1. orthorhombic Al₂CuIr (space group Cmme), uniaxial [010] strain of -2.4%: r²SCAN cell parameter a 5.101 Å, b 7.862 Å, lattice constant c 5.237 Å, mass per unit volume 9.796 g/cc, average distance from each atom to its closest neighbor 2.522 Å, shortest Al–neighbor distance in the first coordination shell 2.514 Å; vs experiment: Al2CuIr (Cmme): a = 5.065 Å (X-ray powder diffraction, on the paper's own axes)
2. tetragonal TaV₈ (space group I4/mmm), (001) plane strained biaxially by +0.75%: r²SCAN cell parameter a 9.161 Å, lattice constant c 2.999 Å, mass per unit volume 7.765 g/cc, average distance from each atom to its closest neighbor 2.537 Å, shortest Ta–neighbor distance in the first coordination shell 2.716 Å, longest Ta bond length in the first coordination shell 3.103 Å
3. orthorhombic Pb₄PdPtBa₂ (space group Amm2): r²SCAN cell parameter a 8.018 Å, b 4.642 Å, lattice constant c 12.43 Å, mass per unit volume 10.08 g/cc, average distance from each atom to its closest neighbor 3.022 Å
4. monoclinic C₆HF₅O (space group Cc), uniaxial [100] strain of -2%: r2SCAN+D3(BJ) cell parameter a 20.73 Å, b 5.699 Å, lattice constant c 16.13 Å, mass per unit volume 2.136 g/cc, average distance from each atom to its closest neighbor 1.280 Å, shortest O–neighbor distance in the first coordination shell 0.968 Å
5. LaHfNO2 (space group Pmma), at 2.5 GPa: r²SCAN cell parameter a 5.898 Å, b 3.956 Å, lattice constant c 5.921 Å, mass per unit volume 8.735 g/cc, average distance from each atom to its closest neighbor 2.142 Å, shortest N–neighbor distance in the first coordination shell 2.043 Å
6. tetragonal Ni₄CoY₂Si₃ (space group P4̄m2): r²SCAN cell parameter a 3.936 Å, lattice constant c 9.487 Å, mass per unit volume 6.278 g/cc, average distance from each atom to its closest neighbor 2.449 Å, shortest Y–neighbor distance in the first coordination shell 3.008 Å, longest Y bond length in the first coordination shell 3.093 Å
7. orthorhombic Au₂GeSe₃ (space group Cmc2₁): r2SCAN+D3(BJ) cell parameter a 11.77 Å, b 8.233 Å, lattice constant c 6.353 Å, mass per unit volume 7.592 g/cc, average distance from each atom to its closest neighbor 2.390 Å, shortest Au–neighbor distance in the first coordination shell 2.434 Å
8. orthorhombic Ru₂CuAg₃ (space group Amm2), (001) plane strained biaxially by -1.5%: r²SCAN cell parameter a 4.600 Å, b 2.679 Å, lattice constant c 14.88 Å, mass per unit volume 10.67 g/cc, average distance from each atom to its closest neighbor 2.679 Å, shortest Ru–neighbor distance in the first coordination shell 2.679 Å